Si2GeO6 (space group C222), (100) biaxial strain, ε = -1.5%
functional: PBEsol
a-axis lattice constant: 5.250 angstrom
b lattice parameter: 8.947 angstrom
c-axis lattice parameter: 5.610 angstrom
mass density: 2.833 g cm⁻³
average nearest-neighbor distance: 1.636 angstrom
strain perpendicular to the (100) plane: 1.504 %

Pb2Hf2N3F3 (space group Pmmm), at 4 GPa
functional: PBE
a-axis lattice constant: 4.059 angstrom
b lattice parameter: 4.209 angstrom
c-axis lattice parameter: 8.628 angstrom
mass density: 9.804 g cm⁻³
average nearest-neighbor distance: 2.250 angstrom
shortest Hf–neighbor distance in the first coordination shell: 2.025 angstrom

Co3NiAl4 (space group R3), -1% uniaxial strain along [11-20]
functional: PBE
a-axis lattice constant: 6.515 angstrom
c-axis lattice parameter: 7.979 angstrom
mass density: 5.873 g cm⁻³
average nearest-neighbor distance: 2.391 angstrom
shortest Co–neighbor distance in the first coordination shell: 2.377 angstrom
d_max from Co to its first coordination shell: 2.896 angstrom

MnCoB4 (space group Pmm2)
functional: PBEsol
a-axis lattice constant: 2.809 angstrom
b lattice parameter: 4.337 angstrom
c-axis lattice parameter: 3.743 angstrom
mass density: 5.721 g cm⁻³
average nearest-neighbor distance: 1.877 angstrom
shortest Mn–neighbor distance in the first coordination shell: 2.037 angstrom

La2CoAlO6 (space group P4/mmm), at 4 GPa
functional: PBE
a-axis lattice constant: 5.349 angstrom
c-axis lattice parameter: 3.790 angstrom
mass density: 7.039 g cm⁻³
average nearest-neighbor distance: 2.045 angstrom
average distance from the Co site to its 6 nearest neighbors: 1.898 angstrom

SnGe2O6 (space group C2), (010) biaxial strain, ε = -2%
functional: PBEsol
a-axis lattice constant: 8.914 angstrom
b lattice parameter: 4.996 angstrom
c-axis lattice parameter: 5.762 angstrom
mass density: 4.659 g cm⁻³
d_max from O to its first coordination shell: 1.950 angstrom
strain perpendicular to the (010) plane: 1.204 %

NaSi2N3 (space group Cmc21)
functional: PBEsol
a-axis lattice constant: 9.487 angstrom
b lattice parameter: 5.498 angstrom
c-axis lattice parameter: 4.878 angstrom
mass density: 3.163 g cm⁻³
average nearest-neighbor distance: 1.830 angstrom
shortest Na–neighbor distance in the first coordination shell: 2.401 angstrom
experimental value: a = 9.468, b = 5.502, c = 4.878 Å (293 K, diffraction, on the paper's own axes)

FeCo2Ni2 (space group I4/mmm)
functional: PBE
a-axis lattice constant: 2.482 angstrom
c-axis lattice parameter: 17.97 angstrom
mass density: 8.729 g cm⁻³
average nearest-neighbor distance: 2.472 angstrom

NiCo2CuAl2 (space group P-4m2)
functional: PBEsol
a-axis lattice constant: 4.025 angstrom
c-axis lattice parameter: 10.26 angstrom
mass density: 5.876 g cm⁻³
average nearest-neighbor distance: 2.344 angstrom

SnSi3 (space group P-4m2)
functional: PBE
a-axis lattice constant: 4.061 angstrom
c-axis lattice parameter: 5.790 angstrom
mass density: 3.530 g cm⁻³
average nearest-neighbor distance: 2.454 angstrom
shortest Sn–neighbor distance in the first coordination shell: 2.581 angstrom
d_max from Sn to its first coordination shell: 2.581 angstrom

Ca2CoAg (space group P4/mmm)
functional: PBEsol
a-axis lattice constant: 3.441 angstrom
c-axis lattice parameter: 7.210 angstrom
mass density: 4.803 g cm⁻³
average nearest-neighbor distance: 2.978 angstrom
shortest Ag–neighbor distance in the first coordination shell: 3.139 angstrom
d_max from Ag to its first coordination shell: 3.605 angstrom

CuPt-ordered Ga2AsSb (space group R3m), uniaxially strained by +3% along [0001]
functional: r2SCAN
a-axis lattice constant: 4.157 angstrom
c-axis lattice parameter: 21.10 angstrom
mass density: 5.302 g cm⁻³
average nearest-neighbor distance: 2.533 angstrom
shortest As–neighbor distance in the first coordination shell: 2.496 angstrom
d_max from As to its first coordination shell: 2.534 angstrom

CrBO3 (space group R-3c), no spin
functional: PBEsol
a-axis lattice constant: 4.517 angstrom
c-axis lattice parameter: 13.98 angstrom
mass density: 4.467 g cm⁻³
average nearest-neighbor distance: 1.500 angstrom
experimental value: CrBO3 (R-3c): a = 4.573, c = 14.23 Å (diffraction)

Ga4AlAsPSb3 (space group Cm), -3% uniaxial strain along [001]
functional: PBE
a-axis lattice constant: 13.95 angstrom
b lattice parameter: 4.255 angstrom
c-axis lattice parameter: 10.04 angstrom
mass density: 4.933 g cm⁻³
average nearest-neighbor distance: 2.514 angstrom
shortest As–neighbor distance in the first coordination shell: 2.490 angstrom

Pt2In3Al (space group Cmmm), -1.5% biaxial strain in the (001) plane
functional: PBEsol
a-axis lattice constant: 8.725 angstrom
b lattice parameter: 12.35 angstrom
c-axis lattice parameter: 4.500 angstrom
mass density: 10.43 g cm⁻³
average nearest-neighbor distance: 2.632 angstrom
shortest Pt–neighbor distance in the first coordination shell: 2.551 angstrom

SnSb (space group P4/mmm)
functional: PBE
a-axis lattice constant: 3.087 angstrom
c-axis lattice parameter: 6.231 angstrom
mass density: 6.727 g cm⁻³
average nearest-neighbor distance: 3.087 angstrom
shortest Sb–neighbor distance in the first coordination shell: 3.087 angstrom
d_max from Sb to its first coordination shell: 3.115 angstrom
experimental value: SnSb (phase not stated): density = 6.94 g/cm³

SSeI4 (space group Cmmm)
functional: rev-vdW-DF2
a-axis lattice constant: 10.96 angstrom
b lattice parameter: 11.07 angstrom
c-axis lattice parameter: 3.832 angstrom
mass density: 4.418 g cm⁻³
average nearest-neighbor distance: 2.774 angstrom
shortest I–neighbor distance in the first coordination shell: 2.729 angstrom

HfPtTe4 (space group P2/m), at a pressure of 1 GPa
functional: r2SCAN+D3(BJ)
a-axis lattice constant: 6.273 angstrom
b lattice parameter: 3.992 angstrom
c-axis lattice parameter: 6.709 angstrom
mass density: 8.738 g cm⁻³
average nearest-neighbor distance: 2.750 angstrom
shortest Te–neighbor distance in the first coordination shell: 2.705 angstrom

GaAl5N4As2 (space group P3m1)
functional: PBE
a-axis lattice constant: 3.399 angstrom
c-axis lattice parameter: 17.23 angstrom
mass density: 3.954 g cm⁻³
average nearest-neighbor distance: 2.011 angstrom
shortest As–neighbor distance in the first coordination shell: 2.331 angstrom
d_max from As to its first coordination shell: 2.497 angstrom

WMoP2I2 (space group P-6m2)
functional: rev-vdW-DF2
a-axis lattice constant: 3.375 angstrom
c-axis lattice parameter: 12.36 angstrom
mass density: 8.107 g cm⁻³
average nearest-neighbor distance: 2.626 angstrom

trigonal tellurium (space group P3221), uniaxially strained by -0.5% along [1-100]
functional: PBE+D3(BJ)
a-axis lattice constant: 4.300 angstrom
c-axis lattice parameter: 5.980 angstrom
mass density: 6.615 g cm⁻³
mean ε_trans: 0.142 %
experimental value: unstrained Te (hexagonal-rhombohedral, P3121): density = 6.24 g/cm³ (293 K); unstrained Te (trigonal, P3121): a = 4.457, c = 5.929 Å (300 K)

Hf2TiS3Se3 (space group P3m1), (0001) biaxial strain, ε = +2.4%
functional: PBE+D3(BJ)
a-axis lattice constant: 3.678 angstrom
c-axis lattice parameter: 17.33 angstrom
mass density: 6.038 g cm⁻³
average nearest-neighbor distance: 2.558 angstrom
shortest Ti–neighbor distance in the first coordination shell: 2.452 angstrom
d_max from Ti to its first coordination shell: 2.617 angstrom

SrMn3Fe4O12 (space group Immm)
functional: PBE+U
a-axis lattice constant: 7.499 angstrom
b lattice parameter: 7.554 angstrom
c-axis lattice parameter: 7.581 angstrom

Hf2Zr5N7 (space group C2/m), (010) biaxial strain, ε = -2.4%
functional: PBEsol
a-axis lattice constant: 10.40 angstrom
b lattice parameter: 3.263 angstrom
c-axis lattice parameter: 9.384 angstrom
mass density: 9.549 g cm⁻³
average nearest-neighbor distance: 2.202 angstrom
shortest N–neighbor distance in the first coordination shell: 2.181 angstrom

Zr2Ti3N5 (space group C2/m), +0.75% biaxial strain in the (001) plane
functional: PBE
a-axis lattice constant: 10.41 angstrom
b lattice parameter: 3.131 angstrom
c-axis lattice parameter: 7.617 angstrom
mass density: 6.096 g cm⁻³
average nearest-neighbor distance: 2.147 angstrom
shortest Ti–neighbor distance in the first coordination shell: 2.126 angstrom

LiScTa (space group P63/mmc)
functional: PBE
a-axis lattice constant: 4.920 angstrom
c-axis lattice parameter: 5.343 angstrom
mass density: 6.903 g cm⁻³
average nearest-neighbor distance: 2.672 angstrom

GeSi7 (space group Amm2)
functional: PBEsol
a-axis lattice constant: 3.872 angstrom
b lattice parameter: 7.734 angstrom
c-axis lattice parameter: 10.92 angstrom
mass density: 2.734 g cm⁻³
average nearest-neighbor distance: 2.359 angstrom
shortest Ge–neighbor distance in the first coordination shell: 2.388 angstrom

NiSi2 (space group I4/mcm)
functional: PBEsol
a-axis lattice constant: 5.508 angstrom
c-axis lattice parameter: 4.844 angstrom
mass density: 5.192 g cm⁻³
average nearest-neighbor distance: 2.409 angstrom
shortest Ni–neighbor distance in the first coordination shell: 2.409 angstrom
d_max from Ni to its first coordination shell: 2.422 angstrom
experimental value: NiSi2 (Fm-3m): density = 4.83 g/cm³

AuInO2 (space group R-3m), uniaxially strained by -2% along [11-20]
functional: r2SCAN
a-axis lattice constant: 3.324 angstrom
c-axis lattice parameter: 18.66 angstrom
mass density: 9.721 g cm⁻³
average nearest-neighbor distance: 2.083 angstrom
shortest In–neighbor distance in the first coordination shell: 2.173 angstrom
d_max from In to its first coordination shell: 2.193 angstrom

Rb6FeNiO5 (space group Cm)
functional: PBE+U
a-axis lattice constant: 7.192 angstrom
b lattice parameter: 12.03 angstrom
c-axis lattice parameter: 6.994 angstrom
β angle of the conventional unit cell: 93.50 deg

WRuP2 (space group Pmn21)
functional: PBEsol
a-axis lattice constant: 3.040 angstrom
b lattice parameter: 5.801 angstrom
c-axis lattice parameter: 6.223 angstrom
mass density: 10.50 g cm⁻³
average nearest-neighbor distance: 2.432 angstrom
shortest W–neighbor distance in the first coordination shell: 2.440 angstrom

Ru4RhCoAl6 (space group P4mm), (001) biaxial strain, ε = +2.25%
functional: PBEsol
a-axis lattice constant: 4.279 angstrom
c-axis lattice parameter: 8.726 angstrom
mass density: 7.567 g cm⁻³
average nearest-neighbor distance: 2.579 angstrom
shortest Rh–neighbor distance in the first coordination shell: 2.597 angstrom
d_max from Rh to its first coordination shell: 2.605 angstrom